gamma-TiAl (P4/mmm), structure from r2SCAN relaxation by RPA -> bulk modulus 111 GPa; vs observed: TiAl (γ, P4/mmm): bulk modulus 111 GPa
L12 FePd3 by r2SCAN0 -> formation energy -0.35 eV/atom; vs observed: formation enthalpy -63.99 kJ/mol (high-temperature direct synthesis calorimetry)
δ-TiH2 by revTPSS -> volume 7.1 Å³/atom; vs observed: volume 7.42 Å³/atom (diffraction)
Zn2Te3O8 (C2/c) by RPBE (remark: it relaxed far from the starting structure) -> static dielectric constant 12.1; vs observed: static permittivity 16.2 (monoclinic, ceramic, microwave)
Cr2O3 (R-3c) by HSE06+D3 -> highest phonon at Γ with LO-TO splitting 770 cm⁻¹
Eu2W3O12 (C2/c) by PBEsol+U (remark: on the crystal relaxed again in that, with a U of 8.8 eV on Eu and 6.2 eV on W) -> static dielectric constant 11.7
cristobalite-type BPO4 (I-4) by DFT-r2SCAN -> calculated least direct gap 8.47 eV
Na2CdGe2Se6 (Cc) by DFT-HSE06 -> calculated band gap 2.48 eV
CaCu5-type LaNi5 (P6/mmm) by revPBE+D3 -> lattice constant a 4.912 Å, lattice constant c 3.932 Å; vs observed: a = 5.017, c = 3.986 Å (polycrystal)
LaCuOTe (P4/nmm) by MS2 -> volume 19.9 Å³/atom
antifluorite K2Te by rVV10 -> formation energy -1.06 eV/atom
CsDyCdSe3 (Cmcm) by revTPSS -> lattice constant a 4.252 Å, lattice constant b 16.191 Å, lattice constant c 11.042 Å; vs observed: a = 4.242, b = 15.827, c = 11.083 Å (153 K, diffraction, on the paper's own axes)
YVO4 (I41/amd) by DFT-r2SCAN -> calculated band gap 3.30 eV; vs observed: band gap 3.8 eV (zircon, single crystal, optical absorption and reflectance)
BiMn2O5 (Pbam) by r2SCAN, with HSE06's ε∞ -> static dielectric constant 26.1
fluorite-type PrH2 by PBE+D3 -> volume 13.9 Å³/atom; vs observed: volume 13.99 Å³/atom (diffraction)
NaCl-type CsH by DFT-HSE06 -> bulk modulus 10 GPa; vs observed: bulk modulus 8 GPa (NaCl structure)